Calculated properties

We ran PBE on a 2D form of Ga1 S2 Tl1 (constrained to the TlGaSe₂ lattice) and found that its calculated smallest direct gap is 1.056 eV.
We ran PBE0@PBE on cubic KCdF₃ (under 3 GPa pressure) and found that its calculated smallest direct gap is 8.107 eV.
When InGaAl2As3Sb (P21) (at 4.5 GPa) is calculated with PBEsol, the calculated smallest direct gap is 0.802 eV.
When Cd2 Hg1 Te3 (P3m1) (under +2.25% shear between [11̄00] and [112̄0]) is calculated with PBEsol (remark: doubtful: the gap is so narrow that the bands may be crossed or inverted), the calculated smallest direct gap is 0.043 eV.
When Li4AgI5 (R-3m) is calculated with PBE, the calculated smallest direct gap is 2.864 eV.
We ran RPBE on Cd2 Pb1 S3 (Cc) (-2.4% [010] uniaxial strain) and found that its calculated smallest direct gap is 2.124 eV.
When monoclinic ZrO₂ (P2₁/c) is calculated with HSE06, the calculated smallest direct gap is 5.250 eV. When it is measured, the smallest direct gap is 5.3 eV (monoclinic, electron energy loss spectroscopy).
When Ge1 Pt2 Si1 Ti2 (P4̄m2) is calculated with B3LYP, the calculated smallest direct gap is 2.079 eV.
When Al4 As5 Ga1 (Imm2) (+1% [001] uniaxial strain) is calculated with r²SCAN+D3(BJ), the calculated smallest direct gap is 1.848 eV.
When beta-SnF2 (P212121) (-1% uniaxial strain along [100]) is calculated with LDA, the calculated smallest direct gap is 3.691 eV.
We ran HSE06 on Al1 B1 N2 (P6̄m2) and found that its calculated smallest direct gap is 3.817 eV.
When Hf1 O4 Ti1 (P4/nbm) (-2.4% (001) biaxial strain) is calculated with HSE06, the calculated smallest direct gap is 4.648 eV.
We ran HSE06@PBE on cubic GeTe and found that its calculated smallest direct gap is 0.757 eV.
We ran GW (G0W0@PBE) on WMoO6 (Amm2) and found that its calculated smallest direct gap is 2.665 eV.
When cuprite Cu₂O is calculated with r²SCAN+D4, the calculated smallest direct gap is 0.691 eV. Measurements on it find a band gap of 2.0 eV (cuprite).
We ran LAK on Sc5In2GaN8 (Cm) (-0.75% uniaxial strain along [100]) and found that its calculated smallest direct gap is 1.742 eV.
When MgZnGe2O6 (C2/c) is calculated with HSE06, the calculated smallest direct gap is 4.498 eV.
When Cl6 K3 P1 (Fm3̄m) is calculated with LDA, the calculated smallest direct gap is 2.875 eV.
We ran PBEsol on Ca2 O6 Sb1 Ta1 (I4/m) and found that its calculated smallest direct gap is 1.809 eV.
We ran r2SCAN on baddeleyite-type HfO₂ (uniaxial ε_[010] = +2.4%, ε_⊥ = 0) and found that its calculated smallest direct gap is 4.608 eV. Experimentally, unstrained HfO2 (monoclinic, P21/c) has a smallest direct gap of 5.61 eV (powder, 300 K, diffuse reflectance).
We ran HSE06@PBE on Ge1 Si7 (Pmm2) (under 3 GPa pressure) and found that its calculated smallest direct gap is 1.162 eV.
We ran PBEsol on In6 S7 (P2₁/m) (remark: doubtful: the gap is so narrow that the bands may be crossed or inverted) and found that its calculated smallest direct gap is 0.049 eV. When it is measured, the band gap is 0.64 eV (single crystal, electrical conductivity and Hall coefficient against temperature).
When B5 N6 Sc1 (P3m1) (constrained to the AlB₅N₆ lattice) is calculated with PBE, the calculated smallest direct gap is 2.155 eV.
When Cd4 Se3 Te1 (P3m1) (-3% [0001] uniaxial strain) is calculated with r²SCAN+SOC, the calculated smallest direct gap is 0.448 eV.
We ran PBE0 on As1 Ga1 In1 P1 (Pmm2) (+1.2% [010] uniaxial strain) and found that its calculated smallest direct gap is 1.470 eV.
We ran HSE06 on Ca1 O6 Sr1 Ti1 Zr1 (I4̄) (+2% [100] uniaxial strain) and found that its calculated smallest direct gap is 4.466 eV.
When Mg2 S3 Se1 Zn2 (Amm2) (-1% (100) biaxial strain) is calculated with HSE06@PBE, the calculated smallest direct gap is 3.217 eV.
When wurtzite SiC (initially wurtzite) is calculated with HSE06@PBE, the calculated smallest direct gap is 5.029 eV. Measurements on SiC (cubic, F-43m) find a smallest direct gap of 6.0 eV (300 K).
We ran rSCAN on hexagonal diamond (C) (-2% (0001) biaxial strain) and found that its calculated smallest direct gap is 5.124 eV. Experiment gives unstrained C (diamond, Fd-3m) a smallest direct gap of 7.4 eV (single crystal, 300 K, type IIa, optical).
We ran HSE06 on Na2NiO2 (P21/m) and found that its calculated smallest direct gap is 3.738 eV.
We ran TPSS on Al1 Bi2 O6 Sc1 (P4/mmm) (under 16 GPa pressure) and found that its calculated smallest direct gap is 1.192 eV.
When HfGe3O8 (Cmmm) is calculated with HSE06@PBE, the calculated smallest direct gap is 3.748 eV.